Formula & Symmetry & System & Functional & Result & experimental value \\
\hline
Tl$_4$Nb$_2$S$_{11}$ & No. 2 & structure relaxed with r2SCAN+rVV10 & HSE06 & theoretical lowest direct bandgap 1.89 eV & - \\
spinel ZnFe$_2$O$_4$ & - & - & r2SCAN+U & isotropic shear modulus 75.2 GPa; polycrystalline elastic modulus E 199 GPa; Poisson's ratio of a randomly oriented polycrystal 0.320; elastic modulus C$_{11}$ 255 GPa; elastic modulus C$_{12}$ 149 GPa; elastic modulus C$_{13}$ 149 GPa & shear modulus = 62.5 GPa (single crystal, Hill average of ultrasonic elastic constants of Watanabe et al.), C11 = 250.5 GPa (ultrasonic phase comparison), C12 = 148.4 GPa (ultrasonic phase comparison) \\
MnTiO$_3$-I & - & at the r2SCAN+U geometry & r2SCAN0 & theoretical lowest direct bandgap 4.78 eV & - \\
InBr & No. 63 & crystal structure from r2SCAN with D4 dispersion & r2SCAN & high-frequency dielectric constant 7.19 & electronic permittivity = 6.5 \\
L12 ScPt$_3$ & No. 221 & - & RPBE & a-axis lattice constant 4.033 angstrom & a = 3.958 Å (ordered Cu3Au type) \\
B2 LaAg & - & - & rVV10 & average volume per atom 28.4 Å³ per atom & volume = 26.58 Å³/atom (diffraction) \\
Li$_2$WO$_3$(TeO$_3$) & No. 14 & - & rev-vdW-DF2 & average volume per atom 12.2 Å³ per atom & volume = 12.21 Å³/atom (293 K, diffraction) \\
MnPd & Pm-3m & - & r2SCAN+D4 & Mn spin moment 4.10 μ_B & MnPd (P4/mmm): ordered moment = 4.4 μB (for Mn, neutron diffraction) \\
BaCu$_2$GeS$_4$ & No. 152 & - & r2SCAN & theoretical energy band gap 1.43 eV & band gap = 2.47 eV (powder) \\
wolframite NiWO$_4$ & - & - & PBE0 & static relative permittivity 14.7 & static permittivity = 13.6 (298 K, eps22, at 5-500 kHz) \\
CoF2 & P42/mnm & - & HSE06 & Co spin moment 2.65 μ_B & ordered moment = 2.57 μB (for Co, at a low temperature) \\
Re$_2$O$_7$ & No. 19 & - & r2SCANh & enthalpy of formation -1.58 eV per atom & formation enthalpy = -1230 kJ/mol \\
2H-SnS2 & P-3m1 & - & r2SCAN+D3 & a-axis lattice constant 3.659 angstrom; lattice parameter c 5.954 angstrom & a = 3.638 Å (2H) \\
grossular (Ca$_3$Al$_2$Si$_3$O$_{12}$) & - & - & PBEsol & bulk modulus 163 GPa & bulk modulus = 168.4 GPa (grossular garnet, 298 K, adiabatic, Brillouin scattering) \\
GdScS3 & Pnma & - & PBE0 & theoretical lowest direct bandgap 3.61 eV & band gap = 2.1 eV (optical band gap) \\
alpha-PbAlO(BO$_3$) & - & - & optB88-vdW, Reuss's bound, as under hydrostatic pressure & bulk modulus 75 GPa & - \\